Calculated properties

compound	symmetry	system	method	remark	E_form [eV atom⁻¹]	experiment
tetragonal ordered Rb0.5K0.5CuC2	P-4m2, No. 115	1 + 1 superlattice	r2SCAN	-	0.17	-
cubic barium ruthenium niobium oxide Ba2RuNbO6	Fm-3m, No. 225	-	SevenNet-l3i5 (machine-learned potential)	-	-2.34	-
orthorhombic HfZrTiAlN	Amm2, No. 38	1 + 1 superlattice	HSE06	-	-1.04	-
tetragonal rubidium copper gold carbide Rb2CuAuC4	P4/mmm, No. 123	1 + 1 superlattice	PBEsol+D3	-	0.45	-
Pb5SnS6	P4/mmm	-	WC	doubtful: it includes the strain energy of another functional's geometry	-0.53	-
tetragonal zinc gallium selenide ZnGa2Se4	P-42m, No. 111	-	PBEsol	-	-0.61	-
orthorhombic BaPdRuSiGe	C222, No. 21	1 + 1 superlattice	r2SCAN	-	-0.67	-
tetragonal Ru-Sn compound RuSn2	I4/mcm, No. 140	-	MACE-MPA-0 (machine-learned potential)	-	-0.16	-
hexagonal titanium aluminum oxide Ti2AlO	P63/mmc, No. 194	-	SevenNet-0 (machine-learned potential)	-	-1.41	-
tetragonal ordered ReSTe0.5Se0.5	P-4m2, No. 115	2 + 2 superlattice	rSCAN	doubtful: it includes the strain energy of another functional's geometry	-0.50	-
RbCuC2	P4/mmm	-	PET-MAD-S 1.6 (machine-learned potential)	-	0.18	-
cubic Pt-Ag compound PtAg3	Pm-3m, No. 221	-	RPA@r²SCAN	-	0.00	-
tetragonal EuCuSeF	P4/nmm, No. 129	-	PBEsol	-	-2.01	-
monoclinic Sc-Cu-Pt compound Sc3CuPt	P2/c, No. 13	2 + 2 superlattice	PBEsol	-	-0.56	-
MgHgCd2Se4	P2221	2 + 2 superlattice	HSE06	-	-0.80	-
LaZrMn4	F-43m	1 + 1 superlattice	RPA@PBEsol	doubtful: it includes the strain energy of another functional's geometry	0.16	-
tetragonal Co-Rh compound Co4Rh	I4/m, No. 87	-	MS-B86bl	doubtful: it includes the strain energy of another functional's geometry	-0.02	-
YAgGe	P63/mmc	-	r²SCAN-L	doubtful: it includes the strain energy of another functional's geometry	-0.58	-
PbAt2	-	nanosheet	SCAN+rVV10	-	-0.67	-
tetragonal ordered NaSr0.5Ca0.5Sb	P-4m2, No. 115	3 + 3 superlattice	HSE06	-	-0.88	-
orthorhombic Ta-Pd compound TaPd3	Pmmn, No. 59	-	PBEsol	-	-0.50	TaPd3 (I4/mmm): formation enthalpy -144.4 kJ/mol (direct synthesis calorimetry at 1473 K)
orthorhombic titanium cobalt germanide TiCoGe	Pnma, No. 62	-	PET-OMat-S (machine-learned potential)	-	-0.62	-
tetragonal Co-Sn-Pb compound CoSnPb	P4/nbm, No. 125	2 + 2 superlattice	SevenNet-0 (machine-learned potential)	-	0.05	-
cubic V-Ga-Ir compound V6GaIr	Pm-3, No. 200	1 + 1 superlattice	LDA	doubtful: it includes the strain energy of another functional's geometry	-0.38	-